DFT results

osmium dioxide [P4$_2$/mnm, No. 136] by BLYP -> volume per atom 11.2 Å³/atom [experiment: volume = 10.75 Å³/atom (diffraction)]